DFT results

* alpha-magnesium hydride (P42/mnm, No. 136), on the r2SCAN structure: RPA cohesive energy 2.29 eV per atom [experimental value: cohesive energy = 2.27 eV per atom]
* B3 beryllium telluride: RPBE isotropic shear modulus 39.2 GPa, isotropic Young's modulus 94.2 GPa, isotropic Poisson's ratio 0.201, elastic constant C11 91.8 GPa, elastic constant C12 32.8 GPa, elastic constant C13 32.8 GPa [experimental value: BeTe (F-43m): C11 = 89 GPa (film, Raman frequencies of folded acoustic phonons)]
* paraelectric antimony sulfoiodide: HSEsol volume 29.4 Å³ per atom [experimental value: volume = 29.73 Å³/atom (diffraction)]
* OsGe2 (C2/m): PET-MAD (a learned potential that was trained on r2SCAN), at its own relaxed structure and not DFT's energy of formation -0.04 eV per atom